First-principles data

| Crystal | Symmetry | System | Theory | Result | experimental value |
|---|---|---|---|---|---|
| RhGe | P63/mmc | - | PET-OMat-S (machine-learned potential) | energy relative to the Pm3̄m phase -173.4 meV atom⁻¹ | - |
| TaHfO₄ | I4̄m2 | under 12 GPa pressure | GGA-PBE | volume per atom 12.3 Å^3/atom | - |
| fluorite-type LaH2 | Fm-3m | started as I4/mmm | PW91 | volume per atom 15.1 Å^3/atom | volume 15.17 Å³/atom (diffraction) |
| AgAu₂Co | Pmm2 | biaxially strained by +1.5% in the (001) plane | GGA-PBE | maximum first-shell bond length around silver 2.893 Å; out-of-plane strain ε_⊥ for the (001) orientation -2.112 % | - |